ZnMnTe2 (Pmmm), +2.25% biaxial strain in the (010) plane, other dimensions held by revTPSS → calculated band-gap energy 0.0 eV; vs experiment: unstrained ZnMnTe2 (alloy, F-43m): optical gap 2.0 eV (UV-vis-NIR absorption edge)
orthorhombic InS (Pnnm), started as Pnnm by GGA-PBEsol → calculated band-gap energy 0.8 eV; vs experiment: band gap 2.07 eV (β, orthorhombic, indirect)
CoNiSi<sub>4</sub> (P4/nmm), sheared by +1.8% between the [001] and [100] axes by GGA-PBE → calculated band-gap energy 0.0 eV
AlGa<sub>2</sub>P<sub>3</sub> (I-4m2), external pressure of 8 GPa by GW (G0W0@PBE) → calculated band-gap energy 2.1 eV